Simulation summary

* ZnInGaO4 (space group R3m), H on O's site, on the 3a site with 1 Ga + 3 Zn neighbours at a mean 1.98 Å: HSE06 + a hydrogenic model with r²SCAN's band mass (remark: the host's gap may be too narrow; this method missed its lab check) ε(0/+) − Ev 3.01 eV, Ec − ε(0/+) 0.03 eV
* GaAs (F-43m) with Se replacing 3.12% of the As atoms (6.9×10²⁰ cm⁻³), neutral dopants on a regular lattice, r2SCAN cell of the dopant-free crystal, SOC off: HSE06 on r²SCAN geometries (remark: this method missed its lab check) optical band gap widening of the undoped host with the same number of electrons in the rigid-band model 0.795 eV, optical mass m_opt of the unperturbed host bands filled to the same electron concentration 0.196 m_e, rigid-band unscreened plasma energy of the pristine host at equal electron density 2.20 eV
* gas-phase reaction BCl3(SMe2) → BCl3 + Me2S: ωB97M(2)//PBE0-D3(BJ) (remark: this method missed its lab check) ΔH_diss(298 K) of the bond 64.9 kJ mol⁻¹
* monoclinic hafnia (space group P21/c), point defect Ni_Hf, charge +2, spin 1, about C1 symmetry, nucleus: O with 1 Ni at 1.94 Å and 2 Hf at 2.33 to 2.48 Å, with the most spin: HSE (remark: a lower, rearranged state exists) ¹⁷O Fermi contact term -31.9 MHz, ¹⁷O dipolar hyperfine coupling T (A∥ = a_iso + 2T) -64.3 MHz, ¹⁷O quadrupolar coupling constant CQ -12.7 MHz, EFG asymmetry (Vxx − Vyy)/Vzz 0.69, site spin magnetisation (Voronoi-cell integration) 0.942 electrons, spin-up minus spin-down s occupation in the atom's PAW sphere 0.015 electrons
* non-crystalline Si3N4 functionalized with NH2 at 4.3 groups/nm² and NH at 4.3 groups/nm², surface N atom (bonded to 3 Si, and to Hf of the adsorbate; 1.5 Å below the adsorbate-free surface's top heavy atom) beside intact adsorbed HfF4, coverage = 0.86/nm2: r²SCAN ΔSCF on r²SCAN+rVV10 geometries (remark: its lab check passed, but had no case like this; one small patch, and a learned potential made the glass; the surface is metastable, as it has a lower form) nitrogen 1s ionisation energy referred to the adsorbate-free surface's vacuum level after calibration against a single measured line 401.87 eV, N 1s BE shift from the substrate signal 0.85 eV, N 1s initial-state shift vs. the substrate line 1.01 eV, N 1s core-level shift from the substrate line (final-state part only) -0.16 eV
* gas-phase DEA reaction OsOF + e⁻ → OsF + O⁻: B2GP-PLYP-D3(BJ)//ωB97X-D3(BJ) (remark: not checked against measurements; includes a large, rough spin-orbit shift) reaction threshold energy from thermochemistry at 0 K 4.84 eV
* amorphous indium zinc oxide with an atomic In:Zn ratio of 1:2, In atom (bonded to 5 O; 3.86 Å from the defect) at an O vacancy (charge 0; the missing O was bonded to 2 In and 2 Zn; nearest metals In at 2.0 Å, Zn at 2.0 Å, Zn at 2.1 Å, In at 2.4 Å and Zn at 3.4 Å): HSE06 on r²SCAN geometries (remark: such values missed their lab check, which had only other elements; a learned potential made the glass; it may ionize in a larger cell) indium-115 quadrupolar coupling C_Q 110 MHz
* H-terminated Si(110) (one H per top Si atom) with 9.6 H per nm² additionally adsorbed, removal of one surface atom as SiH2(g), 1.25 nm² slab cell: r²SCAN+rVV10 (remark: not checked against measurements; a rebuilt layer, which a real surface needn't reach; an upper bound) lowest removal energy found among the sites, with any ligands supplied by the surface 2.91 eV
* gaseous In(allyl), name: (allyl)indium: B2GP-PLYP-D3(BJ)//ωB97X-D3(BJ) (remark: not checked against measurements; a structure keeps a stray imaginary mode) vertical ionisation energy (VIE) 7.47 eV, IE_ad 6.86 eV, EA_vert 0.08 eV, EA (adiabatic) 0.18 eV
* tetragonal LiCu2P2 (space group I4/mmm): r²SCAN length of lattice vector a 3.857 angstrom, cell length c 9.489 angstrom [measured: a = 3.887, c = 9.55 Å (diffraction)]
* gaseous [ZnMeBr]2: PBE0-D3(BJ) Zn-C bond length (central atom to ligand) 1.935 angstrom, Zn-Br bond length (central atom to ligand) 2.454 angstrom, intrinsic atomic orbital charge on the central Zn 1.23 e, QTAIM atomic charge q(Zn) at the central atom 0.92 e, r(M···M) between the two central atoms 3.340 angstrom
* O interstitial in a TaN(001)/amorphous HfO2/TaN(001) stack with 4.8 additional O per nm², 9.7 Å from the outermost electrode plane at interface 1, in a-HfO2, 8.0×10¹³ cm⁻²: HSE (remark: one site in one model; includes a wider rearrangement of the stack; a lone defect's would differ; only one void was searched; not checked against measurements) formation energy with the electron reservoir at the electrode Fermi level and O2 molecules as the atomic reservoir -3.41 eV
* a-In–Ga–Zn–O with cation ratio In:Ga:Zn = 2:1:2, O atom (bonded to 2 In and 1 Ga at 1.82 to 2.13 Å), quenched, defect-free, sample ID 4: HSE06 on r²SCAN geometries (remark: such values missed their lab check; a learned potential made the glass) ¹⁷O C_Q 5.28 MHz
* Si(001) surface with a 2×1 surface unit cell and Cl termination, neutral In atom on Si's site, in-plane supercell area 2.36 nm²: r²SCAN+rVV10 mean In-host bond distance (In in the 6th atomic layer) 2.53 angstrom, mean length of the In atom's bonds to the host (in the ninth atomic layer) 2.53 Å, mean length of the In atom's bonds to the host (in the top atomic layer, without that site's Cl) 2.56 Å
* oxygen vacancy (V_O) in the vicinity of the SiO2/GaN(1-100) interface, mixed Ga/Si coordination (1 Ga, 1 Si), 0.7 Å inside a-SiO2 from interface 2: HSE (remark: one site in one model) net magnetic moment (spin only) in charge state +2 0.00 μB, shortest Si-Ga internuclear distance across the vacancy with the defect in charge state +2 4.34 angstrom
* aqueous Si-N bond-breaking etch reaction between two HF molecules and the Si(NH2)3-N(SiH3)2 cluster model of SiN_x, extra explicit H2O: 3, etchant: 1 mol/L, preassociated, mechanism: associative: LC-ωPBE-D3(BJ)/SMD//B3LYP-D4 (remark: this method missed its lab check; the change with temperature is unreliable; probably overstates the barrier, as another protonated group would leave first; another path, with a much lower barrier, may be taken instead; ωB97M-V's Si-N barriers are far below those from measured etch rates) log10 of the pseudo-first-order Eyring rate constant per bond in s⁻¹ at 80 °C and 1 mol/L preassociated etchant 1.6